crystal	symmetry	case	experimental value	theory	remark	electron affinity (EA) [eV]
Bi2Se3	Pnma	(100) surface, film thickness 5.8 Å	-	HSE06@PBE	-	4.3
villiaumite (FNa)	-	(001) surface, film thickness 4.7 Å	-	PW91	-	1.3
Ga2AlP3	I-4m2	(100) surface, 7.7 Å film	-	PBEsol	-	4.3
Sb2Te3	R-3m	sheet, layer number N = 1	-	PBE+D3(BJ)	-	4.1
Sn3S2Se4	Cm	sheet, 1 layer	-	LDA	doubtful	5.3
InN4Sc2Y	I4/mmm	(100) surface, film thickness 11.6 Å	-	PBEsol	-	2.9
BaSrCuO3	Imm2	(010) surface, 8.1 Å film	-	PBE	-	2.5
2H-MoTe2	P63/mmc	sheet, N = 2 layers	MoTe2 (P63/mmc): electron affinity = 4.14 eV (film, 5.6 nm, UPS valence edge combined with the Tauc gap)	LDA	-	4.1
F6Na2Th	P-62m	(10-10) surface, film thickness 5.2 Å	-	HSE06	-	1.0
HgO4S	Pmn21	(100) surface, film thickness 13.1 Å	-	PBE	-	5.9
ClLuO3Ti	C2/m	(100) surface, film thickness 4.8 Å	-	PBE	-	4.2
CsCl-type CsBr	Pm-3m	(110) surface, 15.0 Å film	-	HSE06@PBE	-	1.0
GeMgP2	Pna21	(010) surface, film thickness 12.2 Å	-	PBE+D3(BJ)	-	3.8
CdCl2	P-4m2	sheet, N = 2 layers	-	r²SCAN+D3(BJ)	-	4.4
HfPtS4	P2/m	sheet, N = 3 layers	-	LDA	-	5.5
AsNRu	Pmn21	(100) surface, film thickness 5.7 Å	-	PBEsol	-	4.7
ordered Hf0.5Zr0.5O2	I41/a	(110) surface, film thickness 3.6 Å	-	PBE	-	2.5
ordered In0.5Ga0.5Se0.5Te0.5	R3m	sheet, N = 2 layers	-	HSE06@PBE	doubtful	4.3
CdZnTe2	P3m1	(11-20) surface, 6.6 Å film	-	PBE	-	3.4
InS	R3m	sheet, N = 4 layers	-	revPBE+D3(BJ)	doubtful	4.9
2H-SiC	P63mc	(10-10) surface, 13.3 Å film, hydrogen-capped	-	PBEsol	-	2.5
cubic GeMg2	-	(111) surface, film thickness 3.7 Å	-	r2SCAN	-	2.5
As2O3	P21/c	sheet, N = 2 layers	-	r²SCAN+rVV10	-	2.4
CuO3Si	Pmma	sheet, layer number N = 1	-	LDA	not the ground state	6.4